Computed values

cubic SrPd4Ag (F-43m), zirconium on the strontium site (Zr(Sr)), site fraction 1/4 by GGA-PBEsol → substitution energy -0.59 eV
(11-20)-oriented trigonal Cd2HgSe2Te surface (P3m1), 8.8 Å thick film by r²SCAN → ionization energy 5.62 eV
monoclinic Fe2Ru3Co4Ni (Pm) by TM → total magnetic moment per atom 1.14 Bohr magnetons per atom
trigonal Y3PdIn5 (P31m), neutral indium self-interstitial (In(i)), supercell size: 27 atoms by N12 (remark: doubtful: a label or description may not fit the structure that was computed) → average DOS within approximately ±0.4 eV of the Fermi level 0.433 states/eV per atom
(110)-oriented tetragonal Au8Ge surface (I4/mmm), 6.2 Å thick film by GGA-PBEsol (remark: doubtful) → average DOS within approximately ±0.2 eV of the Fermi level 0.391 states/eV per atom
tetragonal CsNi2F6 (I41/amd), neutral cesium monovacancy (V(Cs)), supercell size: 36 atoms by r2SCAN+rVV10 → average DOS within approximately ±0.4 eV of the Fermi level 0.251 states/eV per atom, spin polarization near the Fermi level 51.77 %, total magnetic moment per cell 11 μ_B, maximum site-projected spin moment 1.304 μ_B
B2 PdCu (Pm-3m), Ge substituting for Cu, 1 in 16 by r²SCAN → substitution energy -1.88 eV
YPo (Fm-3m), neutral Y vacancy, 32-atom cell, Y-rich by HSE06 (remark: doubtful: it includes the strain energy of another functional's geometry) → E_form -0.62 eV
GaAlSTe2 (Cc) by r²SCAN → mean interatomic distance between tellurium and its 3 nearest neighbouring atoms 2.661 Å
monoclinic AgSbS2 (P2/c) by HSE12 → calculated direct gap Eg,dir 1.519 eV [experiment: AgSbS2 (miargyrite, monoclinic, Cc): band gap = 1.72 eV (powder, diffuse reflectance spectroscopy)]
(110)-oriented B2 GdAl surface (Pm-3m), 7.6 Å thick film by HSE06 (remark: doubtful: it includes the strain energy of another functional's geometry) → surface energy γ 1.09 J/m^2
Mo2GaC MAX phase (P63/mmc), Cl substituting for C, 1 in 8 by r²SCAN → substitution energy 2.77 eV